Calculated properties

Crystal; Space group; Case; Method; Remark; Result; measured
CdBaPF; P4/nmm; (101) surface plane; DFT-r2SCAN; -; surface energy σ 0.65 J/m^2; -
osmium ditelluride; Pa-3; -; PBEsol, quasi-harmonic to first order; -; "αL (directional mean, 300 K, PBEsol) 6.3 ppm/°C; average αL (PBEsol, 300–1000 K) 6.6 ppm/°C; GGA-PBEsol mean Grüneisen coefficient at 300 K 1.52; PBEsol thermal pressure coefficient at 300 K 2.75 MPa/K"; -
Ge2TcO6; Pbcn; pair: Ge Tc; PET-OMATPES, in a cluster expansion on structures that the potential relaxed and DFT didn't; not scaled to DFT; "degree of antisite disorder at T = 1000 K from an ML-potential cluster expansion rescaled to DFT 66.7 %; energy of ordering from an MLFF-trained cluster expansion scaled to density functional theory 5 meV atom⁻¹"; -
Mn11As4Te5; Cmme; -; r2SCAN+rVV10; -; formation enthalpy -0.48 eV/atom; -
ZnBa2O3; Cmcm; NSP calculation; DFT-r2SCAN; -; volume per atom 18.1 Å3/atom; ZnBa2O3 (C2/c): volume 17.36 Å³/atom (diffraction)
Zr4Y4O5N4I6; Immm; -; r2SCAN+rVV10; -; magnetization M 0.00 μB per atom; -
cubic antiperovskite AlLa3N; -; -; the RPA on formation and cohesion (on r2SCAN's orbitals); -; compound formation energy from RPA total energies -0.76 eV/atom; -
Ir2Ni2Ba3RbO12; P-6m2; -; DFT-r2SCAN; -; volume per atom 13.6 Å3/atom; -
BaBe2(BO3)F3; P63; -; r2SCAN+rVV10; -; "shear modulus 47 GPa; E-modulus 118 GPa"; -
AlFe3Ti2; P6_3/mmc; (0001) surface plane; DFT-r2SCAN; -; WF 3.87 eV; -
V2IrO7; Cmmm; -; r2SCAN+rVV10; -; "theoretical density 3.27 g/cm³; cohesive energy 5.67 eV/atom; total DOS at the Fermi energy 0.176 per eV per atom"; -
Ga(CO3)F; P-1; -; r2SCAN+rVV10; -; "theoretical density 3.92 g/cm³; E_compound − E_competing phases 26 meV atom⁻¹; cohesive energy 5.28 eV/atom"; -
GaGeBi2; P63/mmc; -; r2SCAN+rVV10; -; volume per atom 27.5 Å3/atom; -
BaHg2As2O8; P2_1/c; (210) surface plane; DFT-r2SCAN; perhaps lowered by a distortion; surface energy σ 0.42 J/m^2; -
Rh3La2C2; P2_1/c; -; DFT-r2SCAN; -; magnetization M 0.00 μB per atom; -
Heusler GaMnCo2; -; -; DFT-r2SCAN; -; bulk modulus B0 192 GPa; -
Sr2Zr7O16; R-3; -; DFT-HSE06; -; "computed minimum direct energy gap 5.89 eV; computed band gap in the presence of spin-orbit coupling 5.73 eV; theoretical density 5.62 g/cm³; E_compound − E_competing phases -8 meV atom⁻¹"; -
AlPt4Zr; I4/mmm; -; DFT-r2SCAN; -; volume per atom 15.6 Å3/atom; -
RhOSe; Pnma; -; PET-MAD, harmonic, on a structure that the potential relaxed and DFT didn't; -; "lowest zone-center optical phonon frequency (MLIP, imaginary shown as negative) 38 cm-1; highest Γ-point phonon frequency without LO-TO splitting (machine-learning potential) 567 cm-1; lowest cell-doubling zone-boundary phonon frequency (MLIP, imaginary modes shown as negative) 22 cm-1; wavenumber of the largest imaginary mode from a machine-learned force field (written as negative, 0 if absent) 0 cm-1; maximum phonon frequency (machine-learning potential) 567 cm-1; average phonon frequency from a machine-learning interatomic potential 277 cm-1"; -
aluminum orthophosphate; P-4n2; -; r2SCAN+rVV10; -; "theoretical density 2.12 g/cm³; E_compound − E_competing phases 31 meV atom⁻¹; cohesive energy 5.97 eV/atom"; AlPO4 (phase not stated): density 2.6 g/cm³ (298 K)
Mn2Nb; I4/mmm; (213) surface plane; r2SCAN+rVV10; -; WF 4.09 eV; -
ZnBaSb2; I4/mmm; -; DFT-r2SCAN; -; formation enthalpy -0.74 eV/atom; -
TiV2N3; Immm; double counting: following, bands: r2scan, kelvin: 600; r2SCAN+DMFT at 600 K; -; magnetic-ion share of the DMFT DOS at the gap edge where that share is smaller (0 if gapless or if a wide band sets the gap) 0.00 %; -
Y2Pt3Si; Cm; -; DFT-r2SCAN; -; volume per atom 19.2 Å3/atom; -